DFT results

Calculations on a (0 0 1)-oriented surface of ZrTi2N3 (#71) (t_film = 9.3 Å) with GGA-PBE yield a density of electronic states g(E) within roughly 0.2 eV on either side of the Fermi level of 0.370 states/eV per atom.

Calculations on a (1 1 0)-oriented surface of AlTaO4 (#109) (t_film = 4.6 Å) with LAK yield a theoretical bandgap of 4.41 eV.

Calculations on the O_{i}⁰ defect in ScInSiGeO7 (#1) (33-atom supercell) with GGA-PBE yield a largest atomic shift in the host crystal of 0.907 Å.

With GGA-PBE, we obtain for ilmenite-type ZnSiO3 (#148) a volume per atom of 9.3 Å3/atom. In experiments on ZnSiO3 (C2/c), the volume is 11.05 Å³/atom (diffraction).

Calculations on the Ge_{Al} defect in wurtzite AlN (#186) (1 out of 24) with GGA-PBEsol yield a total magnetic moment per cell of 0.924 μB and a maximum local spin moment of 0.189 μB.

Calculations on RuC2 (Pmmn) with PET-MAD-S 1.6 (machine-learned potential) yield a lowest zone-center optical phonon frequency (negative if imaginary) of 110.5 cm⁻¹.

Calculations on a (1 0 0)-oriented surface of WRuO4 (#113) (t_film = 4.8 Å) with GGA-PBEsol yield an ionization potential (IP) of 5.12 eV.

Calculations on the Sb_{Mg} defect in MgCd2Se3 (#4) (1 out of 4) with HSE yield a theoretical gap between the highest occupied and lowest unoccupied levels of 0.811 eV, a total magnetic moment per cell of 0.975 μB and a maximum local spin moment of 0.352 μB.

With GGA-PBEsol, we obtain for a (1 1 0)-oriented surface of TiNbGe4 (#22) (t_film = 4.3 Å) a γ_surf of 1.32 J m⁻².

With r2SCAN+rVV10, we obtain for YP (I4/mmm) a density of electronic states g(E) within roughly 0.4 eV on either side of the Fermi level of 0.093 states/eV per atom.

Calculations on SrAlSn (P63/mmc) with WC (remark: doubtful: it includes the strain energy of another functional's geometry) yield an E_form of -0.49 eV per atom.

With HSE06@PBE, we obtain for a (10-10)-oriented surface of 2H-ZnS (t_film = 6.6 Å) an E_vac − E_CBM of 3.25 eV. Experimentally, ZnS (zincblende, F-43m) has an electron affinity of 3.9 eV.

Calculations on an isolated sheet of GeSSe (#156) (3 monolayers) with HSE (remark: doubtful: the step to a band edge, which was taken from another method's bands, may not hold here) yield an E_vac − E_CBM of 5.35 eV.

Calculations on the P_{Se} defect (site 2 of 3) in InGa3TeSe3 (#156) (1 out of 12) with PBE+D3(BJ) (remark: doubtful: the moment doesn't fit the electron count, so bands are partly filled on this k-mesh) yield a total magnetic moment per cell of 0.556 μB and a maximum local spin moment of 0.050 μB.

With LDA, we obtain for Na2PdI2Br4 (#139) a max. Γ phonon freq. (computed cell) of 272.0 cm⁻¹.

With PET-MAD-S 1.6 (machine-learned potential), we obtain for a (10-11)-oriented surface of PtTe (#166) (t_film = 6.8 Å) a γ_surf of 0.56 J m⁻².

With LDA, we obtain for a (0 1 0)-oriented surface of TaWO4 (#65) (t_film = 14.1 Å) (remark: doubtful: it includes the strain energy of another functional's geometry) a γ_surf of 1.62 J m⁻².

With rVV10, we obtain for ordered W0.5Mo0.5O3 (#6) (remark: without LO-TO splitting) a highest optical phonon frequency at Γ of 1001 cm⁻¹.

With PET-OMAD-S (machine-learned potential), we obtain for Sn (#194) a volume per atom of 34.8 Å3/atom. Measurements on Sn (I41/amd) find a volume of 27.05 Å³/atom (diffraction).

Calculations on Te substituting for As (next to 4 Ga) in Ga2AlAs3 (P3m1) (1 in 12) with r2SCAN+D3(BJ) yield a theoretical maximum gap around the Fermi energy of 0.792 eV and a theoretical gap between the highest occupied and lowest unoccupied levels of 0.000 eV.

With GGA-PBE, we obtain for a slab model of the (010) surface of PtGe (≈7 Å thick, Pt → Zr substitution at the outermost Pt sites) a workfunction of 3.99 eV.

Calculations on Ga3PAsSb (#8) with GGA-PBE yield a volume per atom of 24.6 Å3/atom.

Calculations on a (1 1 0)-oriented surface of zinc-blende CdSe (#216) (t_film = 6.6 Å) with HSE06@PBE yield an ionization potential (IP) of 6.23 eV. In experiments on CdSe (wurtzite, P63mc), the ionisation energy is 6.62 eV ((110) face, photothreshold).

With GGA-PBEsol, we obtain for a (0 1 0)-oriented surface of CdBiS2Br (#12) (t_film = 8.0 Å) a γ_surf of 0.34 J m⁻².